DFT results

At the DFT (r2SCAN) level, SrCdI4 in Cmcm shows an incompressibility of 11 GPa.
At the spin-polarised G₀W₀@HSE06 (with PBEsol+U's spin-orbit coupling added) level, Ag₃Mn(NO₃)F₆ in P1 (start: HSE06) shows a SOC-corrected G₀W₀ bandgap (HSE06 starting point) of 5.03 eV, an exchange splitting of the conduction band minimum from G0W0 on top of HSE06 including spin-orbit coupling of 0.31 eV and an E(lowest empty d) − E_CBM (G₀W₀/HSE06 + SOC) of 0.00 eV.
According to DFT (r2SCAN), CuBe₂GaTe₄ in I4̄ has an incompressibility of 57 GPa.
According to DFT (r2SCAN), CaYCuO₃ in P2₁/c has an enthalpy of formation of -2.78 eV per atom.
At the r2SCAN+rVV10 level, Pt₂TiSiS₆ in Cmc2₁ shows an atomic volume of 18.7 Å3/atom.
At the DFT (r2SCAN) level, ordered KI₁.₅Cl₀.₅ in R3̄m shows an atomic volume of 45.0 Å3/atom.
At the DFT (r2SCAN) level, MgAl2SiO6 in P21/c shows a computed smallest direct gap of 5.47 eV.
At the r2SCAN+rVV10 level, TlCd5O(OH)6F5 in Pm shows a shear modulus G of 28 GPa.
According to RPBE against the same mixture relaxed again, FeB2 in Pmmn (compare: mixture) has a RPBE energy relative to the mixture of competing phases of -8 meV per atom.
Measurements on VC (Fm-3m) find a volume of 9.14 Å³/atom (diffraction). According to DFT (r2SCAN), B1 vanadium(IV) carbide (no spin) has an atomic volume of 8.9 Å3/atom.
At the r2SCAN+U level, CaNiSi₂O₆ in C2/c shows a crystal density of 3.81 g/cm³ and a formation energy with respect to competing phases of -15 meV per atom.
In the lab, C2SO4F4 (P21/c) shows a volume of 13.80 Å³/atom (150 K, diffraction). At the r2SCAN+rVV10 level, C₂SO₄F₄ in P2₁/c shows an atomic volume of 12.8 Å3/atom.
At the r2SCAN+U level, Cu3MnGa2Rh2O9 in P-6m2 shows an atomic volume of 11.2 Å3/atom.
According to r2SCAN+U, Ti3Ru2Ir3Si2O20 in Cmm2 has a shear modulus G of 128 GPa and a Young modulus of 331 GPa.
At the hybrid DFT (HSE06) level, CdZnGe2As2P2 in C2 shows a computed band-gap energy of 1.37 eV.
According to DFT (r2SCAN), ZnZrO3 in C2/m has an enthalpy of formation of -2.82 eV per atom.
At the DFT (r2SCAN) level, ordered KHg₀.₅Zn₀.₅H₂ in I4̄2m shows an enthalpy of formation of -0.21 eV per atom.
According to DFT (r2SCAN), SrCaGe2O6 in Pmc21 has a magnetization M of 0.00 μ_B/atom.
At the r2SCAN+rVV10 level, BiAl₂Se₅ in C2/m shows a crystal density of 5.16 g/cm³, a formation energy with respect to competing phases of 128 meV per atom and a cohesive energy of 3.57 eV per atom.
At the an optimally tuned hybrid (PBE-based, with a spin-orbit correction) level, K₉SrMo₅TcO₂₄ in P1 shows an offset of the lowest direct gap above the band gap, calculated with the optimally tuned hybrid of 0.00 eV.
According to DFT (r2SCAN), MgCuZn₃ in P3₁ has a magnetization M of 0.00 μ_B/atom.
According to DFT (r2SCAN), Ba₄CeIr₂O₁₂ in R3̄m (remark: with a gain too small to trust) has a deviation from collinearity of the nearest mutually rotated spins in the spin spiral of 76 degrees.
According to DFT (r2SCAN), SrCuO in P4/nmm has an enthalpy of formation of -1.93 eV per atom.
According to r2SCAN+rVV10, CuSnP in C2/m has an enthalpy of formation of 0.00 eV per atom.